Computed values

Q: What does PBEsol give for Lu1 O3 Y1 (space group No. 156) (in the unit cell of LaYO3)?
A: The calculated Eg (direct) is 3.490 eV.

Task: estimate the AM05 result for half-Heusler TiPtGe (space group F-43m).
Answer: calculated Eg (direct) 1.796 eV

Q: What does PBEsol give for K2 Pt1 (space group No. 225)?
A: The calculated Eg (direct) is 1.479 eV.

Task: estimate the LDA result for Al1 Ga1 N2 (space group No. 123) (under an applied pressure of 10 GPa).
Answer: calculated Eg (direct) 2.657 eV

Q: What does PBEsol give for GaB2N2P (space group I-4m2) (+3.6% biaxial strain in the (001) plane, other dimensions held)?
A: The calculated Eg (direct) is 0.880 eV.

Q: What does HSE06@PBE give for Hg1 Na2 O2 (space group No. 139) (under an applied pressure of 7.5 GPa)?
A: The calculated Eg (direct) is 2.903 eV.

Q: What does GW (G₀W₀@PBE) give for Be1 Cd1 S1 Se1 (space group No. 156) (-0.75% biaxial strain parallel to (0001))?
A: The calculated Eg (direct) is 1.953 eV.

Q: What does HSE06 give for Cd1 Hg1 Te2 (space group No. 115)?
A: The calculated Eg (direct) is 0.571 eV.

Task: estimate the rSCAN result for In1 N2 Sc1 (space group No. 115) ((001) biaxial strain, ε∥ = +1%, ε⊥ = 0).
Answer: calculated Eg (direct) 2.217 eV

When AlSb (zincblende, F-43m) at ambient pressure is measured, the smallest direct gap is 2.2 eV (300 K).
Task: estimate the HSE06 result for aluminium antimonide (under an applied pressure of 6 GPa).
Answer: calculated Eg (direct) 3.080 eV

When unstrained ZnS (sphalerite, F-43m) is measured, the band gap is 3.7 eV (0 K).
Q: What does LDA give for zinc-blende ZnS (space group No. 216) (applied [001]–[110] shear of +6.75%)?
A: The calculated Eg (direct) is 1.808 eV.

As measured, unstrained ZnO (P63mc) has a band gap of 3.2 eV (300 K).
Task: estimate the GLLB-SC result for zinc monoxide (-0.5% biaxial strain parallel to (0001)).
Answer: calculated Eg (direct) 2.321 eV

As measured, InGaP2 (R3m) has a band gap of 1.85 eV (CuPt-ordered, 298 K, ordered alloy, smallest gap observed).
Q: What does HSE06 give for CuPt-ordered InGaP2 (space group R3m)?
A: The calculated Eg (direct) is 1.567 eV.

Task: estimate the HSE06@PBE result for Ca2PBr (space group R-3m) (on the lattice of Ca2PI).
Answer: calculated Eg (direct) 2.565 eV

Task: estimate the HSE06@PBE result for trimagnesium diantimonide (space group No. 164) (under an applied pressure of 3 GPa).
Answer: calculated Eg (direct) 1.786 eV

Q: What does r²SCAN+D3(BJ) give for GaBPSb (space group P3m1) (-4.5% uniaxial strain along [0001])?
A: The calculated Eg (direct) is 0.774 eV.

Q: What does GW (G₀W₀@PBE) give for Au1 O2 Sc1 (space group No. 194)?
A: The calculated Eg (direct) is 2.890 eV.

In experiments on unstrained SiC (cubic, F-43m), the smallest direct gap is 6.0 eV (300 K).
Task: estimate the revPBE result for 2H-SiC (space group P63mc) (+1.2% uniaxial strain along [0001]).
Answer: calculated Eg (direct) 4.013 eV

Q: What does GLLB-SC give for TiSiC2 (space group P3m1) (+2% uniaxial strain along [0001])?
A: The calculated Eg (direct) is 2.109 eV.

When PbSe (Fm-3m) is measured, the smallest direct gap is 0.29 eV (rocksalt, 300 K, direct).
Task: estimate the GW (G₀W₀@PBEsol) result for rock-salt PbSe (space group Fm-3m).
Answer: calculated Eg (direct) 0.578 eV

As measured, unstrained AlP (zincblende, F-43m) has a smallest direct gap of 3.62 eV (298 K).
Task: estimate the GW (G₀W₀@PBE) result for zinc-blende AlP (space group F-43m) (+2.25% shear strain between [001] and [110]).
Answer: calculated Eg (direct) 4.034 eV

Q: What does PBE0@PBE give for B2AsSb (space group R3m) (+3% uniaxial strain along [0001])?
A: The calculated Eg (direct) is 2.919 eV.

Task: estimate the WC result for Br1 O3 Rb1 (space group No. 160) ((0001) biaxial strain, ε∥ = +1%, ε⊥ = 0).
Answer: calculated Eg (direct) 3.679 eV

In the lab, Si (Fd-3m) at ambient pressure shows a smallest direct gap of 3.4 eV (300 K).
Task: estimate the SCC-DFTB (tight binding) result for hexagonal diamond Si (space group P63/mmc) (at 2 GPa).
Answer: calculated Eg (direct) 1.465 eV

Experimentally, PbF2 (CaF2 type, Fm-3m) at ambient pressure has a band gap of 5.0 eV (approximate).
Task: estimate the PBEsol result for PbF2 (space group Fm-3m) (at 20 GPa).
Answer: calculated Eg (direct) 4.363 eV

Q: What does HSE06@PBE give for Zn2SSe (space group P3m1) (-1% biaxial strain in the (0001) plane)?
A: The calculated Eg (direct) is 2.643 eV.

Experimentally, SiO2 (P42/mnm) has an optical gap of 8.75 eV (single crystal, 290 K, optical absorption threshold).
Q: What does rSCAN give for stishovite (silicon(IV) oxide)?
A: The calculated Eg (direct) is 5.826 eV.

Task: estimate the HSE06+D3(BJ) result for Hg1 Se2 Zn1 (space group No. 156).
Answer: calculated Eg (direct) 0.778 eV

As measured, CaF2 (Fm-3m) has a smallest direct gap of 11.7 eV (fluorite, single crystal, Γ15-Γ1 interband transition, above exciton peak, reflection spectra).
Q: What does LDA give for CaF2 (space group Fm-3m)?
A: The calculated Eg (direct) is 7.547 eV.

Experimentally, BN (hexagonal (layered), P63/mmc) has a smallest direct gap of 6.42 eV (film, 300 K, photocurrent excitation spectroscopy).
Q: What does GFN1-xTB (tight binding) give for wurtzite boron nitride?
A: The calculated Eg (direct) is 9.659 eV.

Task: estimate the GW (G₀W₀@PBE) result for Al2 P1 Sb1 (space group No. 115) (uniaxial [110] strain of +2.4%).
Answer: calculated Eg (direct) 1.138 eV

Q: What does GW (G₀W₀@PBE) give for B1 Ga1 P2 (space group No. 115) (under an applied pressure of 1.5 GPa)?
A: The calculated Eg (direct) is 1.412 eV.